Calculations on In<sub>5</sub>TlCu<sub>2</sub>P<sub>4</sub>S<sub>4</sub> in I-42m with MACE-MPA-0 (machine-learned potential) yield a mean atomic volume of 24.5 Å^3/atom. Calculations on TiCu5 in F-43m (+1% uniaxial strain along [110]) with BEEF-vdW yield a mean atomic volume of 13.3 Å^3/atom. With PET-OMAD-S (machine-learned potential), we obtain for K1 Pb2 Rb3 Zn2 in Pm, no. 6 a mean atomic volume of 38.9 Å^3/atom. With DFT-r2SCAN, we obtain for Y<sub>2</sub>S<sub>3</sub> in Fddd (+2% biaxial strain in the (001) plane) a mean atomic volume of 26.8 Å^3/atom. Experimentally, unstrained Y2S3 (P21/m) has a volume of 23.57 Å³/atom (293 K, diffraction). Calculations on ZrTb<sub>3</sub>P<sub>4</sub> in Cmmm with PET-OMat-S (machine-learned potential) yield a mean atomic volume of 21.7 Å^3/atom. Calculations on RuMn<sub>5</sub>Pt<sub>6</sub> in C2/m with DFT-r2SCAN (remark: not the ground state; doubtful) yield a mean atomic volume of 15.0 Å^3/atom. With LAK, we obtain for hcp Mo a mean atomic volume of 16.8 Å^3/atom. As measured, Mo (Im-3m) has a volume of 15.58 Å³/atom (diffraction). With WC, we obtain for SnSe in Pm-3m a mean atomic volume of 23.4 Å^3/atom. In the lab, SnSe (Fm-3m) shows a volume of 27.27 Å³/atom (diffraction). With MACE-MPA-0 (machine-learned potential), we obtain for Ni2CuIn2 in P-3m1 (-3% biaxial strain in the (0001) plane) a mean atomic volume of 15.9 Å^3/atom. Calculations on NpSbTe in P4/nmm with DFT (LDA) yield a mean atomic volume of 25.7 Å^3/atom. With DFT-HSE06, we obtain for IrB in P-6m2 a mean atomic volume of 10.6 Å^3/atom. With PET-OMAD-S (machine-learned potential), we obtain for Ca5PdAg4 in P4/mmm a mean atomic volume of 23.4 Å^3/atom. With EAM (force field), we obtain for AgNi<sub>2</sub>Pd<sub>4</sub>Co in P4mm a mean atomic volume of 13.8 Å^3/atom. With DFT-r2SCAN, we obtain for GaLiCl<sub>4</sub> in I-4 (at 2 GPa) a mean atomic volume of 22.8 Å^3/atom. With rev-vdW-DF2, we obtain for Zr<sub>3</sub>HfSTe<sub>7</sub> in P3m1 (+0.8% biaxial strain in the (0001) plane) a mean atomic volume of 29.2 Å^3/atom. Calculations on wurtzite GaAs in P6<sub>3</sub>mc with PET-OMAD-S (machine-learned potential) yield a mean atomic volume of 22.7 Å^3/atom. Experimentally, GaAs (F-43m) has a volume of 22.59 Å³/atom (diffraction). Calculations on Co<sub>2</sub>Y<sub>2</sub>LaB<sub>2</sub>P<sub>3</sub> in I4/mmm with DFT-PBEsol yield a mean atomic volume of 16.6 Å^3/atom. With r²SCAN+D3(BJ), we obtain for C<sub>4</sub>H<sub>8</sub>N<sub>2</sub>OS in P2<sub>1</sub>/c (at 4 GPa) a mean atomic volume of 7.8 Å^3/atom. Measurements on C4H8N2OS (P21/c) at ambient pressure find a volume of 10.29 Å³/atom (298 K, diffraction). Calculations on Bi<sub>8</sub>Te<sub>3</sub> in R-3m (-2% uniaxial strain along [0001]) with GFN1-xTB (tight binding) yield a mean atomic volume of 32.2 Å^3/atom. With MACE-MPA-0+D3(BJ) (machine-learned potential), we obtain for Sn2S3Se in P-1 a mean atomic volume of 23.0 Å^3/atom. With r²SCAN+SOC, we obtain for VAg<sub>3</sub>Te<sub>4</sub> in P-43m a mean atomic volume of 32.8 Å^3/atom. With HSE06+D3, we obtain for Al<sub>2</sub>Mg<sub>2</sub>Se<sub>5</sub> in P-3m1 (at 2 GPa) a mean atomic volume of 22.0 Å^3/atom. Calculations on Al<sub>2</sub>Nb<sub>5</sub>W in P-4m2 with HSEsol yield a mean atomic volume of 16.6 Å^3/atom. Calculations on SeOH<sub>2</sub> in Pca2<sub>1</sub> with r²SCAN+D3(BJ) yield a mean atomic volume of 12.2 Å^3/atom. With r²SCAN+D3(BJ), we obtain for 1T'-TaTe<sub>2</sub> in C2/m a mean atomic volume of 26.5 Å^3/atom. When TaTe2 (C2/m) is measured, the volume is 26.32 Å³/atom (diffraction). Calculations on ZrSi<sub>2</sub> in P6<sub>2</sub>22 with r²SCAN+SOC yield a mean atomic volume of 16.6 Å^3/atom. Experimentally, ZrSi2 (Cmcm) has a volume of 16.71 Å³/atom (diffraction). With DFT-HSE06, we obtain for ZnNa<sub>2</sub>SiSe<sub>4</sub> in I-4 (at 2 GPa) a mean atomic volume of 24.2 Å^3/atom. Calculations on Ge<sub>3</sub>Si<sub>2</sub>C in P3m1 (-1.5% uniaxial strain along [0001]) with DFT-r2SCAN yield a mean atomic volume of 18.0 Å^3/atom. Calculations on CaIrO3-type MgGeO<sub>3</sub> (-0.5% biaxial strain in the (001) plane) with PET-OMAD-S (machine-learned potential) yield a mean atomic volume of 9.1 Å^3/atom. In experiments on unstrained MgGeO3 (C2/c), the volume is 10.88 Å³/atom (293 K, diffraction). With rVV10, we obtain for C<sub>9</sub>H<sub>6</sub>FNO<sub>3</sub>S in P-1 a mean atomic volume of 10.4 Å^3/atom. As measured, it has a volume of 11.53 Å³/atom (298 K, diffraction). With SG4, we obtain for Ni<sub>8</sub>MoV in Pmmm a mean atomic volume of 11.1 Å^3/atom. Calculations on Ni<sub>7</sub>Cr in P4/mmm with DFT-PBEsol yield a mean atomic volume of 10.4 Å^3/atom.